First-principles data

compound, symmetry, case, theory, remark, result, experiment
W₅RuN₆, No. 139, (110)-oriented surface, RPBE, -, adsorption energy of C by RPBE 1.74 eV, -
Hg2Mo2O7, P-1, -, r2SCAN+rVV10, -, shear modulus 29 GPa; Young's modulus 75 GPa, -
Er5Pd2Cu2, I4/mmm, interstitial H, r2SCAN meta-GGA, in a cell of 18 atoms, binding energy of one added H atom 1.09 eV; volume that one added H atom takes up -0.5 Å³, -
GaInO₃, No. 33, -, HSE06 hybrid DFT, -, computed band gap 3.3 eV, "GaInO3 (β-Ga2O3 type, C2/m): band gap 3.3 eV (approximate)"
Au₃CuPd, No. 8, -, r2SCAN meta-GGA, -, density 15.92 g/cm³; energy above competing phases 17 meV/atom; cohesive energy 3.71 eV/atom; states at Fermi level 0.30 per eV per atom, -
Ti3Au2C2, R-3m, -, DFT (PBEsol), -, shear modulus 85 GPa; Young's modulus 222 GPa, -
alpha-B2O3, P3121, -, r2SCAN meta-GGA, -, density 2.53 g/cm³; energy above competing phases -1553 meV/atom; cohesive energy 6.72 eV/atom, "density 2.56 g/cm³ (B2O3-I (hexagonal)), cohesive energy 6.4718 eV per atom (hexagonal, 0 K)"
HfIn₄Sc₇Lu₈N₂₀, No. 160, -, r2SCAN meta-GGA, -, formation energy -1.7 eV/atom, -
magnesium, No. 227, -, DFT (PBEsol), -, shear modulus 20 GPa; Young's modulus 50 GPa, "Mg (P63/mmc): Young's modulus 44 GPa (tensile); Mg (hcp, P63/mmc): shear modulus 16.6 GPa"
Zr₃Sc₂S₉, No. 166, -, DD-r2SCANH with spin-orbit coupling, -, computed band gap 2.1 eV, -
HfTe, No. 129, -, r2SCAN+D3, -, density 10.33 g/cm³; energy above competing phases 11 meV/atom; states at Fermi level 0.55 per eV per atom, -
pyrochlore Sc2Si2O7, Fd-3m, compare: structure, DFT (PBEsol), -, volume in PBEsol 9.08 Å³ per atom; formation energy in PBEsol -3.227 eV per atom, Sc2Si2O7 (C2/m): volume 11.47 Å³/atom (diffraction)
TaWB2, Amm2, (111) surface, r2SCAN meta-GGA, -, adsorption energy of whole N2 in r2SCAN -0.75 eV, -
WGaBiO₆, No. 159, -, r2SCAN meta-GGA, -, shear modulus 52 GPa; Young's modulus 130 GPa, -
Ta₃ScC₃, No. 63, (110)-oriented surface, DFT (PBEsol), -, work function 3.2 eV, -
Hf₃ScP₄, No. 221, -, r2SCAN+rVV10, -, volume 18 Å³/atom, -